According to PBE+D3(BJ), NbW3Se6Te2 in Pm (-0.8% uniaxial strain along [010]) has a longest distance from Te to its first shell of neighbours of 2.768 Å and a mean transverse strain of 0.125 %.

According to PET-OMAD-S (machine-learned potential), Al2Ga2N3P in No. 25 has a lowest optical phonon at the zone centre (negative if imaginary) of 111.4 cm⁻¹.

According to PBEsol, Th5Sb3 in P63/mcm has a density of states within about 0.4 eV of the Fermi level of 1.113 states/eV per atom.

According to WC, a two-dimensional structure of Bi2Sb2SeTe5 (uniaxial strain εxx = +0.75%, x ∥ shortest lattice vector) has a theoretical band gap of 0.65 eV.

According to LDA, h-MgO in P63/mmc (remark: doubtful: it includes the strain energy of another functional's geometry) has an energy relative to the rocksalt structure of 80.04 meV/atom.

At the MACE-MPA-0 (machine-learned potential) level, SnPb3TeSe3 in Cm (remark: without LO-TO splitting) shows a highest zone-center phonon of 116 cm⁻¹.

At the PET-OMAD-S (machine-learned potential) level, BiGaS3 in R3c (at 0.5 GPa) shows a volume of 21.7 Å³ per atom.

At the PET-MAD-S 1.6 (machine-learned potential) level, GaAl4P2Sb3 in R3m (-1.5% biaxial strain in the (10-10) plane) shows an energy relative to the unstrained cell of 4.638 meV/atom and a mean in-plane stress, positive in tension of -1.931 GPa.

According to revPBE, Zn4Ca3P4 in No. 71 has a density of states within about 0.4 eV of the Fermi level of 0.157 states/eV per atom.

At the LDA level, WCrB2 in No. 38 ((100) in-plane biaxial strain of +1.2%) shows a lattice constant a of 2.951 Å, a lattice constant b of 3.065 Å, a lattice constant c of 8.208 Å, a density of 11.52 g/cm³, a mean distance to the nearest neighbour of 2.010 Å and a shortest distance from B to its first shell of neighbours of 1.785 Å.

According to r2SCAN, Hf2ZrBa3O9 in No. 123 has a volume of 14.6 Å³ per atom.

At the PBEsol level, TiWC in P3m1 shows an elastic Debye temperature of 485.9 K.

At the PET-OMAD-S (machine-learned potential) level, Bi3Ga2In in No. 156 shows a volume of 33.7 Å³ per atom.

At the WC level, KNaGeAs2 in Ima2 (-1.5% biaxial strain in the (001) plane) shows a volume of 27.7 Å³ per atom.

According to PW91, Ag3YBa2O6 in No. 123 (remark: doubtful) has a density of states within about 0.4 eV of the Fermi level of 0.114 states/eV per atom.

According to PBEsol, Pb2InNbO6 in P4/mmm (remark: doubtful: it includes the strain energy of another functional's geometry) has a formation energy of -1.75 eV per atom.

In the lab, SrTiO3 (Pm-3m) at ambient pressure shows a density of 5.122 g/cm³ (293 K). According to PBEsol, SrTiO3 (strontium titanium trioxide) in No. 38 (at p = 4.5 GPa) has a lattice constant a of 3.866 Å, a lattice constant b of 5.468 Å, a lattice constant c of 5.468 Å, a density of 5.272 g/cm³, a mean distance to the nearest neighbour of 2.089 Å and a shortest distance from Sr to its first shell of neighbours of 2.727 Å.

According to PBEsol, HfZr3O8 in Amm2 has a lattice constant a of 3.579 Å, a lattice constant b of 7.155 Å, a lattice constant c of 10.33 Å, a density of 7.285 g/cm³, a mean distance to the nearest neighbour of 2.071 Å and a shortest distance from Hf to its first shell of neighbours of 2.061 Å.

At the MACE-MPA-0 (machine-learned potential) level, AlInSc2N4 in No. 65 (ε_[100] = +1%, uniaxial) shows a volume of 11.2 Å³ per atom.

Experiment gives CaZrO3 (perovskite, Pnma) a formation enthalpy of -1766.9 kJ/mol (298.15 K). At the vdW-DF-cx level, cubic calcium zirconium trioxide in No. 221 (Cmmm starting structure) (remark: doubtful: it includes the strain energy of another functional's geometry) shows a formation energy of -3.37 eV per atom.

According to PBEsol, CdNiMn2Sb2 in No. 160 ((10-10) in-plane biaxial strain of -1%) has a magnetic moment of 1.24 μB per atom.

At the PBEsol level, ferroelectric orthorhombic hafnium(IV) oxide (+4.5% [100]/[010] shear strain) (remark: doubtful) shows a hole mass (harmonic mean over directions) of 1.650 m_e.

According to PET-OMAD-S (machine-learned potential), Ga3PBiSb in No. 156 has a bulk modulus of 51 GPa.

Experimentally, SrCl2 (Fm-3m) has a volume of 28.30 Å³/atom (diffraction). At the PBEsol level, fluorite-type strontium dichloride in No. 225 shows a volume of 27.6 Å³ per atom.

At the PBEsol level, skutterudite Ru4LaP12 ((111) in-plane biaxial strain of -2.4%) shows a density of states within about 0.4 eV of the Fermi level of 0.194 states/eV per atom, an energy relative to the unstrained cell of 20.60 meV/atom and a mean in-plane stress, positive in tension of -9.291 GPa.

At the PBE0 level, Ba3NAs in No. 221 shows a theoretical smallest direct gap of 0.858 eV.

At the PBE+D3(BJ) level, H4GaNF4 in No. 140 shows a formation energy of -1.62 eV per atom.

At the LDA level, WMoSe4 in P-6m2 (+1.5% biaxial strain in the (0001) plane) shows an energy relative to the unstrained cell of 6.003 meV/atom and a mean in-plane stress, positive in tension of 3.434 GPa.

Experimentally, GaN (P63mc) has a formation enthalpy of -0.81 eV/atom (298 K, thermochemical tables). At the PW91 level, GaN in P63/mmc (remark: doubtful: it includes the strain energy of another functional's geometry) shows a formation energy of 0.05 eV per atom.

In the lab, Pb3Th (Pm-3m) shows a band gap of 0 eV (a metal, no gap). According to r2SCAN, Pb3Th in No. 221 has a theoretical band gap of 0.00 eV.

According to r2SCAN, FeTaO4 (iron orthotantalate) in No. 14 (remark: not the ground state) has a lattice constant a of 5.585 Å, a lattice constant b of 4.703 Å, a lattice constant c of 5.607 Å, a density of 7.429 g/cm³, a mean distance to the nearest neighbour of 1.981 Å and a β of the conventional cell of 114.0 °.

At the WC level, PbCd4Se5 in Imm2 shows an electron effective mass of 0.68 electron masses.